crystal & symmetry & system & measured & functional & remark & cell volume per atom [A^3/atom] \\
\hline
trigonal La$_{2}$ScGa$_{9}$ & P$\bar{3}$m1, no. 164 & - & - & PBEsol & - & 19.8 \\
rhombohedral InSc$_{2}$AlO$_{6}$ & R3, no. 146 & under biaxial strain of +1% in the (0001) plane & - & PBEsol & - & 11.2 \\
hexagonal SiO$_{2}$ & P6$_{2}$22, no. 180 & under 6 GPa & SiO2 (P6222) at ambient pressure: volume = 13.23 Å³/atom (diffraction) & PBE & - & 13.6 \\
tetragonal Cs$_{2}$HgF$_{4}$ & I4/mmm, no. 139 & under 2 GPa & - & r²SCAN & - & 21.4 \\
tetragonal TiH$_{2}$ & - & under biaxial strain of -1% in the (110) plane & unstrained TiH2 (I4/mmm): volume = 7.25 Å³/atom (diffraction) & revPBE & - & 7.3 \\
orthorhombic VNbO$_{4}$ & Cmmm, no. 65 & under biaxial strain of -0.8% in the (001) plane & - & PET-OMat-S (machine-learned potential) & - & 11.5 \\
hexagonal GeC & P6$_{3}$/mmc, no. 194 & - & - & GFN1-xTB (tight binding) & doubtful: it relaxed to a cell whose proportions differ from the given one's by over 8% & 19.2 \\
orthorhombic SnSi$_{3}$CGe$_{3}$ & Pmm2, no. 25 & - & - & LAK & - & 20.3 \\